manganese disulphide (Fd-3m), ↑↓↑↓ spin stacking of (001) planes | DFT (PBEsol) | magnetization M: 0.00 μ_B/atom
ordered NiGe0.5Si0.5 (Pmc21), +3% (010) biaxial strain, out-of-plane dimension fixed | DFT (PBEsol) (remark: doubtful) | energy difference ΔE with respect to the unstrained lattice: 25.68 meV per atom
1T-platinum(IV) selenide, shear strain of +0.75% between the [1-100] and [0001] directions | rev-vdW-DF2 | lowest Γ-point phonon frequency excluding acoustic modes (imaginary reported as negative): 164.2 1/cm
RhTaO4 (I41md) | DFT (PBEsol) | average volume per atom: 11.1 Å3/atom
MgIn3 (Pm-3m) | DFT (PBEsol) | enthalpy of formation: -0.06 eV atom⁻¹
α-quartz silicon(IV) oxide (P3121), +1% [0001] uniaxial strain | non-SCC DFTB (tight binding) | average volume per atom: 12.4 Å3/atom [experiment: unstrained SiO2 (P3121): volume = 12.58 Å³/atom (diffraction)]
ordered Hf0.5Ti0.5Ge (Pmma), -2.4% [001] uniaxial strain | WC | density of states within about 0.2 eV of the Fermi energy: 0.487 states/eV per atom
lithium aluminium oxide (P3m1) | LDA+U | calculated band-gap energy: 2.13 eV
SnGe6SeTe6 (Cm) | PET-OMAD-S (machine-learned potential) | enthalpy of formation: -0.14 eV atom⁻¹
hcp columbium (P63/mmc) | DFT (r2SCAN) | density of states within about 0.2 eV of the Fermi energy: 1.321 states/eV per atom
PbCaHf2O6 (P4/mmm), at 3 GPa | RPBE | calculated E_g (direct): 3.634 eV
ordered Sn0.2Ge0.8Se0.2Te0.8 (Cm) | PET-OMAD-S (machine-learned potential) | enthalpy of formation: -0.16 eV atom⁻¹
Mn2SiTeO7 (Cm), biaxially strained by -1.6% in the (001) plane | WC | largest local spin magnetic moment μ_spin: 3.589 Bohr magnetons
Hf2Zr4CN5 (P3m1) | DFT (PBEsol) | enthalpy of formation: -1.83 eV atom⁻¹
ZrNbC2 (P-6m2) | DFT (PBE) | density of states within about 0.2 eV of the Fermi energy: 0.704 states/eV per atom | mean Fermi velocity ⟨v_F⟩: 2.941 10⁵ m/s
ordered Ge0.25Si0.75 (P-4m2), biaxially strained by +3.6% in the (100) plane | Tersoff (force field) | average volume per atom: 21.7 Å3/atom
Mo2S3Se, sheet, -1.5% uniaxial strain along a shortest lattice vector | DFT (PBEsol) (remark: doubtful) | electron affinity: 3.82 eV
CoNiCu (Imm2) | PET-OMat-S (machine-learned potential) | average volume per atom: 11.1 Å3/atom
NiTa2 (Fm-3m) | DFT (PBEsol) | enthalpy of formation: 0.35 eV atom⁻¹
ordered Cd0.5Zn0.5Se (P-4m2) | DFT (PBEsol) | calculated E_g (direct): 0.736 eV [experiment: Cd0.5Zn0.5Se (alloy, F-43m): band gap = 2.1 eV (experimental value quoted from Adachi's 2009 compilation)]
manganese(IV) oxide (Pa-3) | DFT (PBEsol) | magnetization M: 1.00 μ_B/atom
LiMoP2O8 (P3) | DFT (PBE) | calculated density: 2.560 g/cm3 | mean distance to the closest neighbouring atom: 1.589 Å | a: 5.004 Å | c-axis lattice parameter: 8.759 Å | shortest Mo nearest-neighbor distance: 1.943 Å
Ga4Al2P5Sb (Cm), biaxially strained by +1.6% in the (010) plane | GFN1-xTB (tight binding) | average volume per atom: 23.3 Å3/atom
B1 lithium hydride, +2% [111] uniaxial strain, lateral dimensions fixed | DFT (PBE) | lowest Γ-point phonon frequency excluding acoustic modes (imaginary reported as negative): 567.8 1/cm | average high-frequency dielectric constant: 4.355 [experiment: unstrained LiH (NaCl type, Fm-3m): electronic permittivity = 3.6 (infrared reflectivity oscillator fit)]